Calculated properties

Task: estimate the HSE06 hybrid DFT result for ZrRuOsSi (P4/nmm, #129).
Answer: calculated direct gap Eg^dir 0.82 eV

Task: estimate the r2SCANh result for Be2GeS4 (I-42m, #121).
Answer: calculated direct gap Eg^dir 3.86 eV, calculated electronic band gap Eg with SOC included 3.09 eV, D_calc 2.96 g/cm³ and ΔE vs. competing phases 39 meV per atom

In experiments on BN (hexagonal (h-BN), P63/mmc), the smallest direct gap is 6.4 eV (film, 300 K, photocurrent spectroscopy).
Task: estimate the HSE06 hybrid DFT result for r-boron nitride (R3m, #160).
Answer: calculated direct gap Eg^dir 6.10 eV

Task: estimate the HSE06 hybrid DFT result for MgAs4 (P41212, #92).
Answer: calculated direct gap Eg^dir 1.50 eV

Q: What does HSE06 hybrid DFT give for InSbSeS2 (R3m, #160)?
A: The calculated direct gap Eg^dir is 1.42 eV.

Task: estimate the HSE06 hybrid DFT result for InSiAsO6 (P312).
Answer: calculated direct gap Eg^dir 4.93 eV, calculated electronic band gap Eg with SOC included 4.72 eV, D_calc 5.85 g/cm³ and ΔE vs. competing phases 35 meV per atom

Task: estimate the HSE06 hybrid DFT result for Li6Sn4S5 (C2/m, #12).
Answer: calculated direct gap Eg^dir 0.54 eV

Q: What does HSE06+D3 give for chalcopyrite CuBTe2?
A: The calculated direct gap Eg^dir is 1.76 eV and the D_calc is 6.61 g/cm³.

Task: estimate the HSE06 hybrid DFT result for Sc3InS6 (R3, #146).
Answer: calculated direct gap Eg^dir 2.85 eV, D_calc 3.43 g/cm³ and ΔE vs. competing phases 49 meV per atom

Q: What does HSE06+D3 give for Ba3Mg2Cd4As6 (I4/mmm, #139)?
A: The calculated direct gap Eg^dir is 0.75 eV, the calculated electronic band gap Eg with SOC included is 0.69 eV, the D_calc is 6.12 g/cm³ and the ΔE vs. competing phases is 40 meV per atom.

Task: estimate the r2SCAN+rVV10 result for PtSnS (Pca21, #29).
Answer: calculated direct gap Eg^dir 0.96 eV

Task: estimate the HSE06 hybrid DFT result for K2SiS4 (C2/c, #15).
Answer: calculated direct gap Eg^dir 3.91 eV

Task: estimate the HSE06 hybrid DFT result for molybdenum dioxydifluoride (MoO2F2) (Fmm2, #42).
Answer: calculated direct gap Eg^dir 5.50 eV and calculated electronic band gap Eg with SOC included 4.31 eV

Task: estimate the r2SCAN meta-GGA result for ZrNbO3N (P-1, #2).
Answer: calculated direct gap Eg^dir 2.55 eV

Q: What does r2SCAN meta-GGA give for ordered Ge0.5Si0.5As (Cm, #8)?
A: The calculated direct gap Eg^dir is 0.84 eV.

Q: What does HSE06 hybrid DFT give for La2Hf2O5S2 (I4/mmm, #139)?
A: The calculated direct gap Eg^dir is 3.28 eV and the calculated electronic band gap Eg with SOC included is 3.21 eV.

Q: What does HSE06 hybrid DFT give for Cu2V2Te3 (P63/mmc)?
A: The calculated direct gap Eg^dir is 2.15 eV.

Q: What does r2SCAN meta-GGA give for lithium azide (LiN3) (Pa-3, #205)?
A: The calculated direct gap Eg^dir is 5.00 eV.

Q: What does HSE06 hybrid DFT give for Sn2TeSe (P21/m)?
A: The calculated direct gap Eg^dir is 1.12 eV.

Task: estimate the HSE06 hybrid DFT result for TmScRh2Te2 (P-4m2, #115) (remark: 4f levels left out).
Answer: calculated direct gap Eg^dir 0.80 eV

Task: estimate the HSE06 hybrid DFT result for TbIn3F6 (R3, #146) (remark: 4f levels left out).
Answer: calculated direct gap Eg^dir 3.64 eV

Task: estimate the HSE06 hybrid DFT result for Ge6W8Mo3As6Te5Se2S15 (P3, #143).
Answer: calculated direct gap Eg^dir 0.81 eV

Task: estimate the r2SCAN+U result for orthorhombic CaVO3 (Pnma, #62).
Answer: calculated direct gap Eg^dir 0.48 eV

Task: estimate the HSE06 hybrid DFT result for (NH4)3Pb3BiTe4F4 (P3m1, #156).
Answer: calculated direct gap Eg^dir 0.56 eV

Q: What does HSE06 hybrid DFT give for CaGe3Te4 (R3m, #160)?
A: The calculated direct gap Eg^dir is 1.22 eV.

Task: estimate the HSE06 hybrid DFT result for ZnAlAsSe (R3m).
Answer: calculated direct gap Eg^dir 2.47 eV

Task: estimate the HSE06+D3 result for CdGa2SnP4 (I-4, #82).
Answer: calculated direct gap Eg^dir 1.66 eV, calculated electronic band gap Eg with SOC included 1.63 eV, D_calc 4.69 g/cm³ and ΔE vs. competing phases 19 meV per atom

Task: estimate the HSE06 hybrid DFT result for Ga8Sn3Te17 (Pm).
Answer: calculated direct gap Eg^dir 0.75 eV and calculated electronic band gap Eg with SOC included 0.59 eV

Q: What does HSE06 hybrid DFT give for NaGaSb4 (Pnma)?
A: The calculated direct gap Eg^dir is 0.72 eV.

Q: What does HSE06+D3 give for PbBi2Te2Se2 (R-3m, #166)?
A: The calculated direct gap Eg^dir is 0.47 eV, the D_calc is 8.24 g/cm³ and the ΔE vs. competing phases is 0 meV per atom.

Task: estimate the HSE06 hybrid DFT result for Cs2RbInBiAs (Ima2).
Answer: calculated direct gap Eg^dir 0.98 eV and calculated electronic band gap Eg with SOC included 0.65 eV

In experiments on Lu2Si2O7 (C2/m), the optical gap is 7.15 eV (10 K, exciton peak in synchrotron VUV luminescence excitation). In experiments on Lu2Si2O7 (thortveitite type, monoclinic, C2/m), the density is 6.23 g/cm³.
Task: estimate the r2SCAN0 result for lutetium disilicate (Lu2Si2O7) (P-31m, #162).
Answer: calculated direct gap Eg^dir 7.37 eV, D_calc 5.36 g/cm³ and ΔE vs. competing phases 186 meV per atom